DFT results

TlBiS2 (R-3m) by r2SCAN with spin–orbit coupling (remark: The undoped crystal's own electrons and holes change the coefficient by 10 μV/K or more up to 10¹⁸ per cm³ at 300 K, up to 10¹⁹ at 600 K and up to 10¹⁹ at 900 K, and the second set's often at heavier doping and lower temperature too. Those values, of which some even have their sign reversed, hang on the gap, and on giving electrons and holes the same relaxation time. r2SCAN usually makes a gap too narrow. HSE06 gives these bands a gap of 0.27 eV) -> undoped Seebeck coefficient (300 K) -26 μV/K, undoped Seebeck coefficient (600 K) -38 μV/K, undoped Seebeck coefficient (900 K) -39 μV/K
CsSmMnSe3 (Cmcm) by r2SCAN+rVV10 -> volume 31.0 Å³ per atom [observed: volume 31.32 Å³/atom (153 K, diffraction)]
RbGa3 (I-4m2) by DFT (r2SCAN) -> static dielectric constant 28.8
Fe2Sn(PO4)3 (R-3c) by r2SCAN+U (remark: Force constants that were fitted to randomly displaced supercells do give a clearly imaginary mode, which these waves may have missed) -> rms displacement at 298 K (O, c) 0.109 Å, rms displacement at 298 K (O, perpendicular to c) 0.107 Å
okayamalite (Ca2SiB2O7), absolute temperature 600 K by DFT (r2SCAN) -> lattice thermal conductivity within one 100 nm grain (a) 4.7 W/(m K), lattice thermal conductivity within one 100 nm grain (b) 4.7 W/(m K), lattice thermal conductivity within one 100 nm grain (c) 3.3 W/(m K)
YTiSbO6 (P312) by DFT (r2SCAN) (remark: signs depend on the cell's orientation) -> piezoelectric strain coefficient (d14) -4.9 pC/N, piezoelectric strain coefficient (d22) 0.9 pC/N
Mg14NiMnO16 (P4/mmm), absolute temperature 300 K by r2SCAN+U -> lattice thermal conductivity within one 100 nm grain (a) 12 W/(m K), lattice thermal conductivity within one 100 nm grain (b) 12 W/(m K), lattice thermal conductivity within one 100 nm grain (c) 14 W/(m K)
Mg3Ga2S6 (R3), holes by r2SCAN with spin–orbit coupling -> Seebeck coefficient at 300 K (doping 1e+18 per cm³) 665 μV/K, Seebeck coefficient at 300 K (doping 1e+19 per cm³) 466 μV/K, Seebeck coefficient at 300 K (doping 1e+20 per cm³) 269 μV/K, Seebeck coefficient at 300 K (doping 1e+21 per cm³) 85 μV/K